Calculated properties

hexagonal InAlO3 (P63/mmc), at 6 GPa / HSE06@PBE / calculated minimum direct band gap 4.334 eV
tetragonal YScN2 (P4/mmm), -0.8% [110] uniaxial strain / PBE0 (remark: doubtful: the step to a band edge, which was taken from another method's bands, may not hold here) / calculated minimum direct band gap 1.700 eV
orthorhombic SnMgO2 (Imma), ε_biax = +3% in the (001) plane / HSE06 / calculated minimum direct band gap 2.592 eV
rhombohedral AlB3N2P2 (R3m) / GFN1-xTB (tight binding) (remark: doubtful: the gap is so narrow that the bands may be crossed or inverted) / calculated minimum direct band gap 0.131 eV
BiSb3Se2Te4, 2D form, in-plane strain: +1%, biaxial / HSE06@PBE / calculated minimum direct band gap 1.307 eV
tetragonal HfWO5 (I4mm), at 6 GPa / HSE06@PBE / calculated minimum direct band gap 3.382 eV
rhombohedral KSbO2 (R-3m) / PBEsol (remark: doubtful: the gap is so narrow that the bands may be crossed or inverted) / calculated minimum direct band gap 1.385 eV
BeHgZn2Te4 (C2), +2.4% biaxial strain in the (001) plane / HSE06@PBE / calculated minimum direct band gap 1.521 eV
tetragonal CdSnO2 (P4/nmm) / HSEsol / calculated minimum direct band gap 1.847 eV
orthorhombic ordered MoS1.5Te0.5 (Pmn21) / PBE+D3(BJ) / calculated minimum direct band gap 1.109 eV
orthorhombic SnGe2SiO8 (Imm2), ε_biax = +3% in the (100) plane / SCAN / calculated minimum direct band gap 1.737 eV
orthorhombic ordered AgCl0.5Br0.5 (Imma), under biaxial strain of +3.6% in the (001) plane, other dimensions fixed / GFN1-xTB (tight binding) / calculated minimum direct band gap 1.718 eV
GaBP2 (P-4m2) / GW (G0W0@PBE) / calculated minimum direct band gap 1.433 eV
rhombohedral ordered Hg0.5Zn0.5S (R3m), at 6 GPa / HSE06@PBE / calculated minimum direct band gap 1.482 eV
trigonal LiScS2 (P3m1), fixed LiGaS2 cell / GW (G0W0@PBE) / calculated minimum direct band gap 4.197 eV
rhombohedral HfNCl (hafnium nitride chloride) (R-3m), ε_biax = +0.5% in the (0001) plane / r²SCANh / calculated minimum direct band gap 3.579 eV [experiment: unstrained HfNCl (R-3m): smallest direct gap 4.0 eV (powder, optical spectroscopy)]
orthorhombic ordered InP0.25As0.75 (Amm2) / HSE06 / calculated minimum direct band gap 0.435 eV
cubic Be4TeO7 (F-43m), at 6 GPa / PBE0@PBE / calculated minimum direct band gap 4.267 eV
orthorhombic calcium chloride (Pnnm), ε_biax = +2% in the (100) plane / GW (G0W0@PBEsol) / calculated minimum direct band gap 8.210 eV [experiment: unstrained CaCl2 (Pnnm): band gap 10.5 eV (single crystal, XPS and quantum yield)]
trigonal Cs5RbCl6 (P-3m1) / r2SCAN / calculated minimum direct band gap 5.541 eV
BaBi2HfO6 (R32) / r²SCAN+rVV10 / calculated minimum direct band gap 0.900 eV
tetragonal ordered Ge0.5Si0.5O2 (I-4) / PBE0 / calculated minimum direct band gap 7.376 eV
Ba2YTaO6 (P4/mmm) / HSE06@PBE / calculated minimum direct band gap 4.348 eV [experiment: Ba2YTaO6 (Fm-3m): band gap 4.6 eV (powder, diffuse reflectance)]
monoclinic SnGeSiTe6 (Cc) / PBE / calculated minimum direct band gap 0.473 eV
trigonal SrHfCO (P3m1) / HSE06@PBE / calculated minimum direct band gap 2.537 eV
tetragonal La2ScAlO6 (P4/mmm) / AM05 / calculated minimum direct band gap 2.870 eV
anatase-type zirconium oxide (I41/amd), ε_biax = -1% in the (001) plane / B3LYP / calculated minimum direct band gap 6.231 eV [experiment: unstrained ZrO2 (monoclinic, P21/c): smallest direct gap 5.3 eV (electron energy loss spectroscopy)]
trigonal ordered Ge0.5Sn0.5O2 (P-3m1), at 2 GPa / HSE06@PBE / calculated minimum direct band gap 3.346 eV
tetragonal GeO2 (germanium oxide) (P42/mnm), fixed TiO2 cell / PBEsol / calculated minimum direct band gap 0.280 eV [experiment: unstrained GeO2 (rutile, P42/mnm): band gap 4.68 eV]
Zn2SSe (P3m1) / HSE06@PBE / calculated minimum direct band gap 2.392 eV
trigonal ScLuO3 (P3m1), -3% [1-100] uniaxial strain / GW (G0W0@PBE) (remark: doubtful: the result may have an error that comes from the set-up or the analysis) / calculated minimum direct band gap 4.440 eV
monoclinic CsH2AsO4 (CDA) (P21/m), +1% strain along [100], no Poisson relaxation / PBE / calculated minimum direct band gap 3.858 eV